DFT results

Formula; Symmetry; System; Method; Remark; Result; measured
AgPdPtZn; I4/mmm; -; DFT (LDA); -; mean atomic volume 14.3 Å³ per atom; -
hcp Ni; P63/mmc; -3% biaxial strain parallel to (10-10); DFT-PBEsol; -; "DOS within ~0.2 eV of EF 1.979 states/eV per atom; average vF 1.903 10⁵ m/s; spin polarisation of the electronic states near the Fermi level -82.79 %; highest spin magnetic moment among all atomic sites 0.592 Bohr magnetons; total energy per atom referenced to zero strain 24.10 meV/atom; average in-plane stress (tensile positive) -12.36 GPa"; unstrained Ni (fcc, Fm-3m): ordered moment = 0.6 μB (for Ni, 0 K, neutron diffraction)
Cd3Hg2Te6Zn; Cm; +1.5% biaxial strain parallel to (001); DFT-PBEsol; -; mean atomic volume 33.8 Å³ per atom; -
BaBiK; F-43m; -; LAK; -; heat of formation -0.79 eV per atom; -
calcium-ferrite-type CaGa2O4; Pnma; -; MN12-SX; -; theoretical band gap 5.25 eV; -
Ba2HO3V; Immm; -; DFT-r2SCAN; -; incompressibility 100 GPa; -
MnO6Sr2W; P21/c; +1.6% biaxial strain parallel to (100); DFT-HSE06; not the ground state; mean atomic volume 13.2 Å³ per atom; unstrained MnO6Sr2W (P21/c): volume = 12.92 Å³/atom (diffraction)
Ca3In3MgSr; R3m; R3m ordering, 25% unlike pairs; DFT-r2SCAN; -; heat of formation -0.46 eV per atom; -
trigonal BaSi2; P-3m1; -3% uniaxial strain along [1-100], other dimensions held; LAK; -; "DOS within ~0.2 eV of EF 0.256 states/eV per atom; average vF 5.817 10⁵ m/s"; -
Ta5Ag3; C2/m; +1.6% biaxial strain in the (010) plane, other dimensions held; TPSS; -; theoretical band gap 0.00 eV; -
C9H6FeO8; P-1; at 1 GPa; HSE06+D3(BJ); without LO-TO splitting; highest-frequency Γ mode without LO–TO splitting 3221 cm^-1; -
AgInSe2; R-3m; -; DFT (LDA); -; mean atomic volume 21.6 Å³ per atom; AgInSe2 (I-42d): volume = 27.27 Å³/atom (diffraction)
ordered LaCuAl0.5In0.5Ga2; Pmm2; in the unit cell of La2Au2AlInGa4; HISS+SOC; -; DOS within ~0.2 eV of EF 0.234 states/eV per atom; -
Se8Sn3Ta; P-3m1; -; rev-vdW-DF2; -; mean atomic volume 25.2 Å³ per atom; -
ordered AlZrSe1.5S1.5; Pm; -; DFT-PBEsol; -; mean atomic volume 20.4 Å³ per atom; -
LuAlH6; R-3m; on the lattice of NdAlH6; DFT-HSE06; -; theoretical lowest direct bandgap 3.788 eV; -
F4In2Sn; I4/mmm; in the unit cell of In2PbF4; evGW0@r2SCAN; -; theoretical band gap 2.35 eV; -
AlAuTi; P63/mmc; +1.5% biaxial strain in (10-10), no Poisson relaxation; r2SCAN+SOC; -; "DOS within ~0.2 eV of EF 0.882 states/eV per atom; total energy per atom referenced to zero strain 7.067 meV/atom; average in-plane stress (tensile positive) 4.516 GPa"; -
O4STe; C2/c; -; r2SCAN+D3(BJ); -; heat of formation -1.09 eV per atom; -
Al3Te2Se2; C2/m; +1.5% biaxial strain in the (100) plane, other dimensions held; DFT-HSE06; -; theoretical band gap 0.00 eV; -
Fe6InTa; P4/mmm; -; DFT-PBEsol; -; "DOS within ~0.2 eV of EF 0.759 states/eV per atom; spin polarisation of the electronic states near the Fermi level -66.10 %; highest spin magnetic moment among all atomic sites 2.144 Bohr magnetons; E_MCA (positive: easy axis, negative: easy plane) 0.065 meV/atom; MCA energy density (+ easy axis, − easy plane) 0.824 MJ/m³; orbital moment of the most magnetic element 0.082 Bohr magnetons"; -
F3P; Ama2; -1.5% biaxial strain parallel to (100); r2SCAN+D3(BJ); -; "total energy per atom referenced to zero strain 1.494 meV/atom; average in-plane stress (tensile positive) -0.401 GPa"; -
O3PbRu; P63/mmc; in the unit cell of BaRuO3; DFT-r2SCAN; -; net spin moment 0.40 μ_B/atom; -
Ag12In3Ni; P4/mmm; uniaxial strain ε = -1.2% along [001]; DFT-r2SCAN; -; "DOS within ~0.4 eV of EF 0.346 states/eV per atom; total energy per atom referenced to zero strain 0.294 meV/atom; axial stress under uniaxial loading (tensile positive) -0.407 GPa"; -
FePb2Rh4Zn; P4/mmm; -; HSE12; -; "DOS within ~0.2 eV of EF 0.211 states/eV per atom; spin polarisation of the electronic states near the Fermi level -10.72 %; highest spin magnetic moment among all atomic sites 3.571 Bohr magnetons"; -
AgBaPSe4; I-4; -; DFT-HSE06; -; heat of formation -0.77 eV per atom; -
NiPd2Sc; P4/mmm; (110)-layered antiferromagnetic order; BEEF-vdW; doubtful: it includes the strain energy of another functional's geometry; E − E(FM start) 0.06 meV per Ni atom; -
CrMo6Ti; Cmmm; -; DFT-PBEsol; -; mean atomic volume 14.8 Å³ per atom; -
CoIrRu4; P3m1; uniaxial strain ε = -1.6% along [11-20]; DFT-PBEsol; -; mean atomic volume 12.9 Å³ per atom; -
AgBaLuS3; Cmcm; -; DFT-PBEsol; -; CBM effective mass 0.64 mₑ; -
BaCoP2Rh; I-4m2; -; DFT-PBEsol; -; mean atomic volume 18.1 Å³ per atom; -
Gd2MoO6; I-42m; pressurized to 4 GPa; DFT-PBEsol; -; highest spin magnetic moment among all atomic sites 6.780 Bohr magnetons; -